DFT results

At the DFT (r2SCAN) level, nickel monoaluminide (NiAl) in C2/m, No. 12 (+1% biaxial strain in the (010) plane) shows a volume of 12.3 Å³ per atom. Experimentally, unstrained NiAl (Pm-3m) has a volume of 11.96 Å³/atom (diffraction).
According to DFT-PBE, LuTaO4 in P21/c (remark: doubtful) has a mean electron effective mass of 1.60 electron masses.